First-principles data

ordered Zn₂Ge₀.₅Si₀.₅O₄ [I4̄] by r²SCAN -> cell volume per atom 12 A^3/atom
AlTaTiC [P3̄m1] by GGA-PBEsol -> cell volume per atom 14 A^3/atom
Pb2TeS [R-3m] by GGA-PBE -> cell volume per atom 31 A^3/atom
ordered In₀.₂₅Ga₀.₇₅N [P3m1], uniaxially strained by -3% along [0001], zero transverse strain by PBE+D3(BJ) -> direction-averaged hole mass mh (harmonic mean) 0.472 m0
B2 ZrCu by GGA-PBEsol -> net magnetization 0.0 μ_B/atom
TaScO₄ [Cmmm] by GGA-PBEsol (remark: without LO-TO splitting) -> top zone-centre optical mode 813 cm⁻¹
Al₂B₂N₃Sb [Amm2] by rSCAN -> electronic density of states near the Fermi level (within about 0.2 eV) 0.178 states/eV per atom
CoAuSi2 [Pmn21] by GGA-PBE -> electronic density of states near the Fermi level (within about 0.2 eV) 0.351 states/eV per atom
FeB-type TiSi [Pnma], +1.5% biaxial strain in the (001) plane by GGA-PBE -> cell volume per atom 15 A^3/atom
ordered Ge₁.₅Si₁.₅N₄ [Cc] by r²SCAN (remark: doubtful) -> direction-averaged hole mass mh (harmonic mean) 1.368 m0
PbSiGe₂ [P3m1], (0001)-plane biaxial strain: +1.6%, cell clamped out of plane by PET-OMAD-S (machine-learned potential) -> energy relative to the unstrained structure 5.042 meV per atom, direction-averaged in-plane stress σip (positive for tension) 1.844 GPa
ordered Cd₀.₅Zn₀.₅S₀.₅Se₀.₅ [P3m1] by r²SCAN -> calculated direct band gap 1.301 eV [measured: Cd0.5Zn0.5S0.5Se0.5 (wurtzite, P63mc): band gap 2.43 eV (film, 300 K, optical transmission)]
CsO [Immm], under an applied pressure of 1 GPa by GGA-PBE -> a-axis length 4.335 Å, lattice parameter b 6.460 Å, unit cell dimension c 7.551 Å, density 4.677 g cm⁻³, average distance from each atom to its closest neighbor 2.235 Å, min. NN distance for Cs 2.956 Å [measured: CsO (Immm) at ambient pressure: density 4.74 g/cm³ (powder, X-ray density); CsO (Immm): a = 4.322, b = 6.43, c = 7.517 Å (diffraction, on the paper's own axes)]
ordered HgS₀.₆Se₀.₄ [R3m] by PET-MAD-S 1.6 (machine-learned potential) -> softest optical mode frequency at q = 0 (negative if unstable) 16.82 cm⁻¹
WTaB₂ [R3̄m] by PET-OMAD-S (machine-learned potential) -> cell volume per atom 11 A^3/atom
AlIn₂As₂Sb [P3m1], under an applied pressure of 3 GPa by B3LYP -> calculated Eg 0.6 eV
TaAlO₄ [C2/c], (001) in-plane biaxial strain of +2.25% by GGA-PBEsol -> a-axis length 6.471 Å, lattice parameter b 10.23 Å, unit cell dimension c 4.718 Å, density 7.825 g cm⁻³, average distance from each atom to its closest neighbor 1.838 Å, smallest first-neighbour distance of aluminum 1.806 Å [measured: unstrained TaAlO4 (alumotantite, Pbcn): density 7.47 g/cm³]
LaCrO3 [Pm-3m] by GGA-PBE (remark: not the ground state; doubtful) -> highest spin magnetic moment among all atomic sites 2.644 μ_B [measured: LaCrO3 (Pnma): ordered moment 2.8 μB (powder, for Cr, neutron diffraction)]
Co₃Ir [Pm3̄m] by AM05 (remark: doubtful) -> average electron speed at the Fermi level 2.962 10⁵ m/s
fcc Ni, FM spin arrangement by GGA-PBE -> a-axis length 3.518 Å, density 8.955 g cm⁻³, average distance from each atom to its closest neighbor 2.487 Å [measured: Ni (Fm-3m): density 8.9 g/cm³ (fibre); Ni (fcc, Fm-3m): a = 3.517 Å]
ordered Sn₀.₂₅Ge₀.₂₅Si₀.₅O₂ [C2], (100) in-plane biaxial strain of +2.4% by GGA-PBEsol -> calculated Eg 3.3 eV
MoNbN₂ [Pmma] by rev-vdW-DF2 -> calculated Eg 0.0 eV
ordered Mg₀.₅Zn₀.₅O [P4̄m2], (001) in-plane biaxial strain of +1% by GGA-PBE (remark: without LO-TO splitting) -> top zone-centre optical mode 516 cm⁻¹
MoSTe [R3m] by LDA -> softest optical mode frequency at q = 0 (negative if unstable) 162.5 cm⁻¹